Calculated properties

compound  space group  system  observed  functional  remark  result
monoclinic N5Sn2Ti3(100) surface  C2/m, monoclinic  20.0 Å thin film  -  PBEsol  -  work function φ 3.82 eV
orthorhombic Mo2ReS8Zr  Pmm2, orthorhombic  point defect Fe_Mo (site 2 of 2), 1/4 substitution  -  HISS  -  density of electronic states g(E) within roughly 0.4 eV on either side of the Fermi level 0.183 states/eV per atom
tetragonal InLaSc  P4/nmm, tetragonal  point defect Zn_In, 1/8 substitution  -  r²SCAN+D3(BJ)-ATM  -  energy of substitution 0.77 eV
trigonal Al4As3In2Sb3  P3m1, trigonal  point defect Vac_In^0 (next to 4 As), 48-atom host supercell  -  r2SCAN  doubtful: the moment doesn't fit the electron count, so bands are partly filled on this k-mesh  total magnetic moment per cell 1.222 Bohr magnetons; largest on-site spin moment 0.293 Bohr magnetons
Cr3Si-type NiV3  -  point defect Zr_V, 1/24 substitution  -  r2SCAN  -  energy of substitution 0.82 eV
tetragonal Ga9YZr2  P4/mmm, tetragonal  point defect Vac_Zr^0, 24-atom host supercell  -  PBEsol  doubtful  density of electronic states g(E) within roughly 0.4 eV on either side of the Fermi level 0.369 states/eV per atom
CaAgSb  Pnma  -  volume 24.75 Å³/atom (diffraction)  LDA  -  cell volume per atom 23.1 Å3/atom
VPdAu  C2/c  -  -  HISS  -  density of electronic states g(E) within roughly 0.4 eV on either side of the Fermi level 0.467 states/eV per atom
rhombohedral AgCl3Mg  R-3, rhombohedral  -  -  r²SCAN-L  doubtful  hole eff. mass (directional harmonic avg.) 2.501 m_e
tetragonal Ga5La4Y(101) surface  P4/mmm, tetragonal  10.8 Å thin film  -  PBEsol  -  density of electronic states g(E) within roughly 0.2 eV on either side of the Fermi level 0.836 states/eV per atom
trigonal AuPt2Zn7(11-20) surface  P3m1, trigonal  4.3 Å thin film  -  PBEsol  -  surface energy γ 0.96 J/m²
D019 Fe3Sn  P63/mmc  -  ordered moment 2.27 μB (D0_19, for Fe, 77 K)  HSE06  -  density of electronic states g(E) within roughly 0.4 eV on either side of the Fermi level 0.337 states/eV per atom; spin polarization around the Fermi energy -33.21 %; largest on-site spin moment 3.099 Bohr magnetons
rhombohedral GaIrMnRu  R3m, rhombohedral  -  -  r2SCAN  -  density of electronic states g(E) within roughly 0.4 eV on either side of the Fermi level 0.495 states/eV per atom; largest on-site spin moment 3.521 Bohr magnetons
trigonal Mo2Zn  P-3m1, trigonal  -  -  PET-MAD-S 1.6 (machine-learned potential)  without LO-TO splitting  ω_max(Γ) 234 cm⁻¹
monoclinic Al4AsGaP4(010) surface  Cm, monoclinic  3.9 Å thin film  -  r2SCAN  -  VBM depth below vacuum 6.13 eV
LiZnCl3  C2/m  sheet, 2 layers  -  MACE-MPA-0+D3(BJ) (machine-learned potential)  -  energy of cleavage 0.20 J/m²
Al8W3  -  (100) film, thickness ≈ 13 Å, indexed as {320} in the underlying tetragonal cell, Ti substituted for the outermost Al  -  r2SCAN  -  work function φ 3.52 eV
Li3CuCl4  R3m  -  -  r²SCAN+D3(BJ)  -  me* 0.46 m_e
monoclinic Cu4Pt3  C2/m, monoclinic  -  -  r2SCAN  -  calculated bandgap 0.00 eV
Ba2Ag4BiAs3  P-4m2  neutral Ag interstitial, 30-atom cell  -  BEEF-vdW  -  density of electronic states g(E) within roughly 0.4 eV on either side of the Fermi level 0.231 states/eV per atom
tetragonal B2BaIrRh  I-4m2, tetragonal  point defect Ba_i^0, 25-atom host supercell  -  PBEsol  -  density of electronic states g(E) within roughly 0.4 eV on either side of the Fermi level 0.365 states/eV per atom
orthorhombic B3Si  Imma, orthorhombic  point defect Rh_Si (site 1 of 2), 1/8 substitution  -  HSE06  -  length of lattice vector a 8.385 angstrom; b-axis length 12.51 angstrom; lattice parameter c 6.187 angstrom; average nearest-neighbor distance at the 2-coordinate dopant site 2.060 angstrom; atomic volume change ΔΩ/Ω0 0.214 %
tetragonal ordered Ta0.625Nb0.375C  P4/mmm, tetragonal  point defect Hf_Ta (site 2 of 2), 1/10 substitution  -  r²SCAN+SOC  -  energy of substitution -0.95 eV
triclinic Ga7InSe6Te2  P1, triclinic  -  -  HISS  -  calculated maximum bandgap in the neighbourhood of the Fermi energy 1.319 eV; calculated energy of the lowest unoccupied state relative to the highest occupied state 1.319 eV
orthorhombic CoFe6Pt  Pmmm, orthorhombic  point defect Al_Co, 1/4 substitution  -  MACE-MPA-0 (machine-learned potential)  -  energy of substitution -0.40 eV
rhombohedral Al3Hf2Ir  R-3m, rhombohedral  point defect Vac_Ir^0, 24-atom host supercell  -  HSE06  -  density of electronic states g(E) within roughly 0.4 eV on either side of the Fermi level 0.483 states/eV per atom
2H-S2Ta  -  point defect Hf_Ta, 1/8 substitution  -  r²SCAN+rVV10  doubtful: it includes the strain energy of another functional's geometry  energy of substitution -0.86 eV
tetragonal GeS2  I-42d, tetragonal  point defect Mg_Ge, 1/10 substitution  undoped GeS2 (amorphous): optical gap 3.2 eV (298 K, approximate)  HSE06  -  calculated maximum bandgap in the neighbourhood of the Fermi energy 3.002 eV; calculated energy of the lowest unoccupied state relative to the highest occupied state 0.032 eV; total magnetic moment per cell 2 Bohr magnetons; largest on-site spin moment 0.263 Bohr magnetons
TaW3S4Se4  Pm  Nb substituting for W (site 3 of 3), 1 in 6  -  PET-OMAD-S (machine-learned potential)  doubtful: it includes the strain energy of another functional's geometry  energy of substitution -1.01 eV
BiInSe3  Pnma  (100) surface, 14.7 Å film  BiInSe3 (alloy, R-3m): band gap 0.85 eV (film, optical)  SCAN  -  calculated bandgap 1.21 eV
tetragonal NiPPd(100) surface  P4/nmm, tetragonal  14.3 Å thin film  -  r2SCAN  -  surface energy γ 0.89 J/m²
monoclinic CrF5  C2/c, monoclinic  point defect Vac_F^0 (site 3 of 3), 36-atom cell, Cr-rich growth conditions  -  rVV10  -  formation enthalpy -1.52 eV